Task: estimate the GGA-PBEsol result for the (110) surface of fcc copper (8.9 Å film).
Answer: electron work function 4.5 eV
As measured, it has a work function of 4.5 eV (single crystal, (110) face, angle-resolved photoemission).

Q: What does GGA-PBEsol give for the (010) surface of marcasite FeTe2 in Pnnm (12.3 Å film)?
A: The electron work function is 4.8 eV.

Task: estimate the DFT-LDA result for a sheet of graphite (C) in P63/mmc (4 layers) (remark: doubtful).
Answer: electron work function 4.5 eV
Experimentally, C (graphene, P63/mmc) has a work function of 4.5 eV (monolayer, UPS).

Q: What does r2SCAN meta-GGA give for Br_Se (next to 1 Hf and 2 Nb) in a sheet of NbHfSe₄ (12.5% Br) (remark: doubtful: the cells may differ in a second way, such as a distortion that only some of them made, so their differences needn't come from the stated change)?
A: The electron work function is 5.3 eV.

Task: estimate the r2SCAN meta-GGA result for the (001) surface of B20 osmium monosilicide (9.6 Å film).
Answer: electron work function 4.9 eV

Task: estimate the GGA-PBE result for a two-dimensional (2D) nanosheet of niobium(IV) selenide in P6₃/mmc (2 layers) (remark: doubtful).
Answer: electron work function 5.6 eV

Q: What does GGA-PBEsol give for a (001) thin film of zirconium monocarbide (about 12 Å thick, with Ta for the outermost Zr)?
A: The electron work function is 3.9 eV.

Task: estimate the rev-vdW-DF2 result for a two-dimensional (2D) nanosheet of PtTe in R3̄m (4 layers).
Answer: electron work function 4.8 eV

Q: What does AM05 give for a (101) thin film of copper(II) oxide (about 8 Å thick, with Se for the outermost O)?
A: The electron work function is 5.0 eV.

Q: What does GGA-PBE give for the (010) surface of TiPtSi2 in Pmc21 (6.6 Å film)?
A: The electron work function is 4.8 eV.

Q: What does GGA-PBEsol give for the (001) surface of Al₁₂Mo in Im3̄ (3.8 Å film)?
A: The electron work function is 4.2 eV.

Q: What does HSEsol give for a sheet of Sc4SeTe2S3 (remark: doubtful)?
A: The electron work function is 4.8 eV.

Task: estimate the GGA-PBE result for a (11-20) film of CoPd (about 8 Å thick).
Answer: electron work function 4.6 eV

Q: What does r2SCAN meta-GGA give for the (110) surface of Sn₄Cu in Ccce (11.1 Å film)?
A: The electron work function is 4.3 eV.

Q: What does GGA-PBE give for the (110) surface of L10 CuNi in P4/mmm (7.1 Å film)?
A: The electron work function is 4.8 eV.

Task: estimate the GGA-PBEsol result for the (100) surface of Ti₄ZrN₅ in C2/m (8.8 Å film).
Answer: electron work function 3.9 eV

Task: estimate the GGA-PBEsol result for neutral Se_Ga in a sheet of gallium(II) selenide (36-atom cell) (remark: doubtful).
Answer: electron work function 5.0 eV

Q: What does DFT-LDA give for the (001) surface of ReSTe in F4̄3m (5.1 Å film)?
A: The electron work function is 4.9 eV.

Q: What does GGA-PBEsol give for the (10-10) surface of MoAl5 in P6322 (4.2 Å film)?
A: The electron work function is 4.5 eV.

Q: What does PBE+D3(BJ) give for a two-dimensional (2D) nanosheet of silicon ditelluride in P3̄m1 (1 layer)?
A: The electron work function is 4.7 eV.

Task: estimate the r2SCAN meta-GGA result for the (0001) surface of Mo₂As₂O in R3̄m (18.9 Å film).
Answer: electron work function 4.8 eV

Task: estimate the GGA-PBE result for the (10-10) surface of TaN in P-62m (15.1 Å film).
Answer: electron work function 3.9 eV
As measured, TaN (phase not stated) has a work function of 4.3 eV (film, approximate, gate metal).

Task: estimate the GGA-PBEsol result for the (110) surface of MnAu2 in I4/mmm (11.8 Å film).
Answer: electron work function 4.9 eV

Q: What does GGA-PBE give for the (110) surface of PtZrGe in F4̄3m (6.5 Å film)?
A: The electron work function is 4.0 eV.